Formula  Symmetry  Case  expt.  Functional  Cell volume per atom [A^3/atom]
MgZnW₂O₈  P2, no. 3  -1% biaxial strain parallel to (001)  -  PBE  11.2
PtTl4  Im-3m  at 1 GPa  -  r²SCAN  28.5
La2Cl3Br3  P-6  -  -  PET-MAD-S 1.6 (machine-learned potential)  29.0
Ti₄WC₅  R3̄m, no. 166  +1% strain applied along the [0001] axis  -  PBEsol  10.0
β-Ti  -  -  volume 17.68 Å³/atom (298 K, diffraction)  PBE  17.3
NiAl  C2/m, no. 12  -  NiAl (Pm-3m): volume 11.96 Å³/atom (diffraction)  PET-MAD-S 1.6 (machine-learned potential)  12.2
MgCd5Se6  P3m1  -  -  PBEsol  27.9
MgLa2O4  I4/mmm  +1.6% biaxial strain in the (001) plane  -  PBEsol  13.6
Sn₂LaTaO₆  C2/m, no. 12  -  -  MACE-MPA-0+D3(BJ) (machine-learned potential)  15.5
SnSiGe₂  C2/m, no. 12  -2% biaxial strain parallel to (001)  -  PET-OMat-S (machine-learned potential)  25.0
Au₄Ag  C2/m, no. 12  +1% strain applied along the [010] axis  -  PET-OMAD-S (machine-learned potential)  16.9
CsW₂O₆  Fd3̄m, no. 227  +2% biaxial strain parallel to (001)  -  PBE  16.2
Mg₅CdO₆  C2/m, no. 12  -0.75% biaxial strain parallel to (001)  -  PBEsol  9.9
RuWCN  P3m1, no. 156  -  -  r²SCAN  10.2
Mn₂SbPSe₆  R3, no. 146  +2.4% biaxial strain parallel to (0001)  -  rVV10  24.9
NbMo₂Se₄  C2/m, no. 12  +2% strain applied along the [001] axis  -  PBEsol  18.4